First-principles data

r2SCAN meta-GGA run on BaO₆SrZr₂ (Pmm2, no. 25), -1% uniaxial strain along [010] (remark: doubtful) finished: m_h* (harmonic average over directions) = 1.402 mₑ
r2SCAN meta-GGA run on In3AlN4 (Pm), -2% uniaxial strain along [100] finished: cell volume per atom = 14.1 Å^3/atom
r2SCAN meta-GGA run on Pb₂ZrTiO₆ (PZT 50/50) (Amm2, no. 38) (remark: doubtful) finished: minimum Pb–neighbor distance d_min = 2.381 Å
optB88-vdW run on HfN₂Ru (P6̄m2, no. 187) finished: mean density of states in a window of roughly ±0.2 eV centred on E_F = 0.700 states/eV per atom, mean Fermi speed = 2.720 10⁵ m/s
PBE+D3(BJ) run on CdTe₅ (Pmna, no. 53) finished: cell volume per atom = 31.2 Å^3/atom
SCAN run on HfGeTi2O8 (Pmm2), -1% biaxial strain in the (001) plane finished: m_h* (harmonic average over directions) = 2.192 mₑ
DFT (PBE) run on C₄Nb₃Ti₃ (P3m1, no. 156) (remark: doubtful: it includes the strain energy of another functional's geometry) finished: E_form = -0.57 eV atom⁻¹
HSE06@PBE run on 1T-SnSe2 (P-3m1), +3% uniaxial strain along [1-100], other dimensions held finished: calculated energy band gap = 0.84 eV; vs expt.: unstrained SnSe2 (trigonal, P-3m1): band gap = 0.97 eV (indirect)
DFT (PBEsol) run on Ge₂N₄Si (Pm, no. 6), +1% biaxial strain in the (001) plane finished: cell volume per atom = 11.8 Å^3/atom
DFT (PBE) run on BaO₆Ru₂Sr (Imm2, no. 44), +6.75% shear strain between [001] and [100] finished: mean density of states in a window of roughly ±0.2 eV centred on E_F = 0.460 states/eV per atom, spin polarization near the Fermi level = -23.20 %, largest local magnetic moment (spin contribution) = 1.328 μ_B, elastic strain energy = 11.88 meV/atom, σ_shear = 4.590 GPa
PBE+U run on Li3CoNi4O8 (C2/m) finished: lattice constant a = 10.12 Å, b-axis length = 5.804 Å, c lattice constant = 5.805 Å, β (conventional cell) = 125.0 degrees
DFT (PBEsol) run on CoNi2Al3 (P4/mmm), +4.5% shear strain between [100] and [001] finished: mean density of states in a window of roughly ±0.2 eV centred on E_F = 0.486 states/eV per atom, elastic strain energy = 10.12 meV/atom, σ_shear = 6.145 GPa
MACE-MPA-0 (machine-learned potential) run on Cl₄Cs₆O (R3̄c, no. 167), +2% uniaxial strain along [0001], other dimensions held finished: elastic strain energy = 1.187 meV/atom, tension-positive uniaxial stress = 0.459 GPa
DFT (PBEsol) run on B4N3As (Pmm2), +0.5% biaxial strain in the (100) plane finished: mean density of states in a window of roughly ±0.2 eV centred on E_F = 0.052 states/eV per atom, elastic strain energy = 0.620 meV/atom, mean biaxial stress (tension positive) = 3.271 GPa
DFT (PBEsol) run on BaBi₂Nb₂O₁₁ (R3̄m, no. 166) (remark: doubtful: it includes the strain energy of another functional's geometry) finished: E_form = -1.77 eV atom⁻¹
r2SCAN+D3(BJ) run on PtS₂Se₂Sn (P3m1, no. 156), -1.2% uniaxial strain along [1-100] finished: elastic strain energy = 1.352 meV/atom, tension-positive uniaxial stress = -1.564 GPa
DFT (PBEsol) run on BN (boron nitride) (F4̄3m, no. 216), -1.5% biaxial strain in the (111) plane finished: frequency of the lowest Γ-point optical mode (negative values denote imaginary frequencies) = 1053 cm-1, direction-averaged optical dielectric constant = 4.599, direction-averaged n(0) = 2.144, birefringence Δn (n_e − n_o) = 0.026; vs expt.: unstrained BN (cubic, F-43m): refractive index = 2.12; unstrained BN (hexagonal layered (hBN), P63/mmc): size of the birefringence = 0.9 (single crystal, at 250 nm, optically negative, imaging spectroscopic ellipsometry); unstrained BN (zincblende, F-43m): electronic permittivity = 4.5
DFT (PBEsol) run on HfO₈Si₂Zr (I4̄m2, no. 119), at 15 GPa finished: volume strain ε_V = -5.663 %
WC run on GeSiTaTi (Pmmm, no. 47), -3% biaxial strain in the (010) plane finished: mean density of states in a window of roughly ±0.2 eV centred on E_F = 0.429 states/eV per atom, elastic strain energy = 38.36 meV/atom, mean biaxial stress (tension positive) = -13.95 GPa
r2SCAN meta-GGA run on wurtzite indium phosphide (P6₃mc, no. 186) finished: polycrystalline longitudinal sound velocity = 4.923 km/s, v_t (polycrystal) = 2.700 km/s, Θ_D (elastic) = 303.6 K; vs expt.: InP (F-43m): longitudinal speed of sound = 5.13 km/s, transverse speed of sound = 3.1 km/s; InP (zincblende, F-43m): Debye temperature = 321 K (0 K)
Stillinger-Weber (force field) run on HgSTe₂Zn₂ (P3m1, no. 156) (remark: without LO-TO splitting) finished: maximum zone-center phonon frequency (no LO-TO splitting) = 402 cm-1
PET-MAD-S 1.6+D3(BJ) (machine-learned potential) run on GaIn₅P₂Sb₄ (Cm, no. 8) (remark: without LO-TO splitting) finished: maximum zone-center phonon frequency (no LO-TO splitting) = 325 cm-1
DFT (PBEsol) run on HgLu₂S₄ (Fd3̄m, no. 227) finished: E_form = -1.56 eV atom⁻¹
revTPSS run on NbO₆Pb₂Ti (P4/mmm, no. 123) finished: mean density of states in a window of roughly ±0.2 eV centred on E_F = 0.227 states/eV per atom